PtAuZn2Ge2 (R3m) by r2SCAN meta-GGA (remark: doubtful: it includes the strain energy of another functional's geometry) -> formation enthalpy -0.23 eV/atom
MgY4ScFe2 (R-3m) by DFT-LDA (remark: doubtful: it includes the strain energy of another functional's geometry) -> formation enthalpy 0.25 eV/atom
HfGeSi4N8 (R3m), -1% equibiaxial strain in (10-10) by r2SCAN meta-GGA -> reciprocal of the direction-averaged inverse hole effective mass 0.680 m_0
Pb5Cl2Br8 (P4/n) by r2SCAN meta-GGA (remark: doubtful) -> conduction-band effective mass 0.97 m_0
LuScSi2O7 (C2), sheared by +1.8% between the [010] and [001] axes by WC -> calculated energy band gap 4.67 eV
PbCdTe2 (C2/m), -1% biaxial strain in the (001) plane by DFT (PBEsol) -> volume 29.8 Å^3/atom
W2SSe3 (Pmn21), -0.75% biaxial strain in the (001) plane by MACE-MPA-0+D3(BJ) (machine-learned potential) -> total energy per atom referenced to zero strain 1.654 meV atom⁻¹, mean biaxial stress (tension positive) -1.770 GPa
Mg3MnZn2O6 (P3m1), P3m1 ordering, 0% unlike pairs by rigid-ion Morse (force field) -> energy relative to the P3m1 ordering with 25% unlike pairs -0.016 meV atom⁻¹
ZrMo2NbN4 (Cmmm) by DFT (PBE) -> formation enthalpy -0.76 eV/atom
HfZrMo4 (F-43m) by DFT (PBE) -> D(E) averaged from about 0.2 eV below to about 0.2 eV above EF 0.548 states/eV per atom
LiTaO3 (P4/mbm) by DFT (PBEsol) -> lattice parameter a 5.373 angstrom, cell length c 3.919 angstrom, density 6.924 g/cm^3, avg. NN distance rNN 2.051 angstrom; vs measured: LiTaO3 (trigonal, R3c): density = 7.454 g/cm³ (298 K, X-ray density)
SrAs2O6 (P-31m), at 8 GPa by PET-OMat-S (machine-learned potential) -> volume 12.1 Å^3/atom
Sc2InAlO6 (R3), -2% equibiaxial strain in (0001) by r2SCAN meta-GGA -> volume 10.8 Å^3/atom
In3GaSe3S (P3m1), -3% biaxial strain in the (0001) plane by DFT-LDA -> volume 25.4 Å^3/atom
SrInMnO4 (I4mm) by DFT (PBEsol) (remark: not the ground state) -> D(E) averaged from about 0.2 eV below to about 0.2 eV above EF 0.306 states/eV per atom, spin polarisation in the vicinity of the Fermi level -30.02 %, largest atomic spin magnetic moment 3.027 μ_B
CaH2O2, nanosheet, +0.75% in-plane biaxial strain by revPBE+D3(BJ) -> total energy per atom referenced to zero strain 0.351 meV atom⁻¹, average in-plane stress σ2D (+ tensile, − compressive) 0.430 N/m
NbW3S8 (P-6m2) by PBE+D3(BJ) -> volume 17.7 Å^3/atom
BiSbSe3, sheet, +2.4% biaxial strain in its plane by revPBE (remark: doubtful: it includes the strain energy of another functional's geometry) -> total energy per atom referenced to zero strain -9.842 meV atom⁻¹
MnTe2 (Fd-3m) by PET-OMat-S (machine-learned potential) (remark: without LO-TO splitting) -> top zone-centre optical mode 226 cm^-1; vs measured: MnTe2 (Pa-3): highest zone-centre phonon = 183 cm⁻¹ (single crystal, polarised Raman scattering)
LiRuIn2 (Fm-3m), +3% biaxial strain in the (110) plane by DFT (PBE) -> lowest zone-centre optic mode frequency (negative when imaginary) 105.3 cm^-1
Ti4MoN5 (C2/m), -2% equibiaxial strain in (001) by DFT (PBEsol) -> lattice parameter a 9.726 angstrom, b 2.908 angstrom, cell length c 7.445 angstrom, density 6.485 g/cm^3, avg. NN distance rNN 2.063 angstrom, smallest first-neighbour distance of titanium 2.042 angstrom
BaZrGa6 (P4/mmm) by PET-OMat-S (machine-learned potential) -> single-crystal elastic constant C44 35.31 GPa
In2ScAlN4 (R3m), -1% equibiaxial strain in (0001) by DFT (PBEsol) -> volume 11.0 Å^3/atom
CuAu-ordered Ga2PAs (P-4m2) by HSE06 hybrid DFT -> calculated energy band gap 1.91 eV; vs measured: GaP0.5As0.5 (alloy, F-43m): band gap = 2.05 eV